Task: estimate the SevenNet-l3i5 (machine-learned potential) result for LaLuAl₂O₆ (space group I-42m, tetragonal) (+1% equibiaxial strain in (001)).
Answer: average volume per atom 10.7 A^3/atom

Task: estimate the SevenNet-l3i5 (machine-learned potential) result for AlIn3N4 (space group Pm-3m).
Answer: average volume per atom 12.1 A^3/atom

Q: What does bond-order (force field) give for Cd3SeTe2 (space group I-4m2) (at 4.5 GPa)?
A: The average volume per atom is 28.7 A^3/atom.

Q: What does DFT (PBEsol) give for ZrTi₂N₃ (space group I4/mmm, tetragonal) (-4.5% uniaxial deformation along [100])?
A: The average volume per atom is 10.0 A^3/atom.

Q: What does r2SCAN+rVV10 give for CuSn₃O₄ (space group P4mm, tetragonal) (+3% equibiaxial strain in (001))?
A: The average volume per atom is 16.7 A^3/atom.

Task: estimate the DFT (PBEsol) result for TiSi₃O₈ (space group P2/m, monoclinic).
Answer: average volume per atom 8.5 A^3/atom

Task: estimate the SevenNet-0 (machine-learned potential) result for NaBiO₂ (space group R-3m, rhombohedral).
Answer: average volume per atom 15.6 A^3/atom
In experiments on NaBiO2 (C2/c), the volume is 15.60 Å³/atom (diffraction).

Q: What does DFT (PBE) give for Sn3Ge2 (space group P4/mbm)?
A: The average volume per atom is 24.8 A^3/atom.

Task: estimate the DFT (PBEsol) result for NaCdP (space group P6₃mc, hexagonal).
Answer: average volume per atom 25.1 A^3/atom

Q: What does DFT (PBEsol) give for Ni₄MgSi (space group P-6m2, hexagonal) (at a pressure of 10 GPa)?
A: The average volume per atom is 10.7 A^3/atom.

Task: estimate the DFT (PBEsol) result for GeSi₃ (space group Cmcm, orthorhombic).
Answer: average volume per atom 20.8 A^3/atom

Task: estimate the SevenNet-l3i5 (machine-learned potential) result for Sc₅InN₆ (space group Cmmm, orthorhombic).
Answer: average volume per atom 11.8 A^3/atom

Q: What does rev-vdW-DF2 give for CuGeSb₂S₅ (space group P3m1, trigonal) (-0.5% equibiaxial strain in (0001))?
A: The average volume per atom is 20.6 A^3/atom.

Q: What does DFT-LDA give for HfMoCN (space group P3m1, trigonal)?
A: The average volume per atom is 10.8 A^3/atom.

Task: estimate the PET-OMat-S (machine-learned potential) result for Al₃PAs₂ (space group I-4m2, tetragonal) (+2.4% uniaxial deformation along [001]).
Answer: average volume per atom 22.8 A^3/atom

Task: estimate the non-SCC DFTB (tight binding) result for SiO2 (space group P6222) (-3% biaxial strain in the (10-10) plane).
Answer: average volume per atom 12.7 A^3/atom
Experiment gives unstrained SiO2 (P6222) a volume of 13.23 Å³/atom (diffraction).